Simulation summary

hexagonal CrMoP2 in P-6m2, P-6m2 ordered phase, 19% dissimilar pairs
functional: PBEsol+DMFT
maximum long-time d-shell magnetic moment in the paramagnetic phase: 0.393 μ_B
largest equal-time local magnetic moment of any d shell: 1.969 μ_B
quasiparticle mass renormalization: 1.306

Mg4RuAg3 in P4/mmm
functional: BEEF-vdW
mean density of states in a window of roughly ±0.2 eV centred on EF: 0.589 states/eV per atom

orthorhombic N2Zn3 in Fmmm, -3.6% [001] uniaxial strain, lateral dimensions fixed
functional: HSE06
remark: doubtful
calculated smallest direct gap: 0.854 eV
experimental value: N2Zn3 (cubic anti-bixbyite, Ia-3): optical gap 1.32 eV (film, optical transmittance and reflectance)

orthorhombic Ba3O4Zn in Amm2
functional: HSE06
remark: doubtful: two programs disagree under PBEsol
reciprocal of the direction-averaged inverse hole effective mass: 2.072 m0

trigonal CuScSe2 in P3m1
functional: HSE06
calculated smallest direct gap: 2.258 eV
reciprocal of the direction-averaged inverse hole effective mass: 0.328 m0

tetragonal Al2Fe3Ti in P4/mmm, (001) plane strained biaxially by -1.2%
functional: PET-OMat-S (machine-learned potential)
mean atomic volume: 12.1 Å³ per atom

tetragonal AlAsIn2P2 in I4/mmm
functional: optB88-vdW
remark: doubtful: it includes the strain energy of another functional's geometry
heat of formation: -0.08 eV per atom

Hf2CoIn in P4/mmm, spins alternating (100) planes
functional: r²SCAN
magnetic moment: 0.00 μB per atom

NbRhAl5 in P4/mmm
functional: r²SCAN
calculated density: 4.889 g/cc
mean nearest-neighbour distance: 2.577 Å
length of lattice vector a: 4.130 Å
lattice parameter c: 6.585 Å
average nearest-neighbor distance at the 12-coordinate Nb site: 2.852 Å

monoclinic C14H10 in P2_1, under 3 GPa pressure
functional: r²SCAN+D3(BJ)
remark: without LO-TO splitting
highest Γ-point phonon frequency: 3251 cm⁻¹
experimental value: C14H10 (P21) at ambient pressure: highest zone-centre phonon 3088 cm⁻¹ (295 K, Raman scattering)

CsCuC2 in P4/mmm
functional: r²SCAN
mean atomic volume: 28.3 Å³ per atom

monoclinic MoTa2Te6 in C2/m
functional: SCAN
remark: doubtful
mean density of states in a window of roughly ±0.2 eV centred on EF: 0.283 states/eV per atom

cubic CO2 in Pa-3, under 2 GPa pressure
functional: LDA
remark: doubtful
reciprocal of the direction-averaged inverse hole effective mass: 3.056 m0

tetragonal Li4Zn3 in I4/mmm
functional: r²SCAN
mean atomic volume: 15.3 Å³ per atom

trigonal GaGeSbSe in P3m1
functional: rev-vdW-DF2
softest optical mode frequency at q = 0 (negative if unstable): 48.31 cm⁻¹

monoclinic C6H4N2Se in P2_1/c, under 6 GPa pressure
functional: HSE06+D3(BJ)
calculated electronic band gap: 3.78 eV

hexagonal AuO2Y in P6_3/mmc, -3% axial strain in the [11-20] direction
functional: LDA
calculated smallest direct gap: 2.537 eV

orthorhombic C6H6O7 in P2_12_12_1, under 1 GPa pressure
functional: rVV10
mean atomic volume: 8.9 Å³ per atom
experimental value: C6H6O7 (P212121) at ambient pressure: volume 9.64 Å³/atom (292 K, diffraction)

ordered PbSe0.5Te0.5, 2D form
functional: evGW0@r²SCAN
calculated smallest direct gap: 1.883 eV

tetragonal CrO6Sr2Ta in P4/mbm
functional: GW (G0W0 from r²SCAN)
remark: not the ground state
median photon energy hν for optical transitions: 9.024 eV

MgHf3N in Pm-3m
functional: PBEsol
K0: 149 GPa

tetragonal C5H12Se4 in I-4
functional: r²SCAN+rVV10
remark: doubtful
lattice parameter c: 8.278 Å

purple plague (Al2Au), under +3% shear between [001] and [110]
functional: SCAN
mean density of states in a window of roughly ±0.2 eV centred on EF: 0.292 states/eV per atom
average band velocity magnitude at EF: 11.07 10⁵ m/s
energy difference ΔE with respect to the unstrained lattice: 2.793 meV per atom
shear stress τ: 1.747 GPa

tetragonal AlCrLa2O6 in P4/mmm, at the lattice parameters of Ac2CrAlO6
functional: PBEsol
magnetic moment: 0.30 μB per atom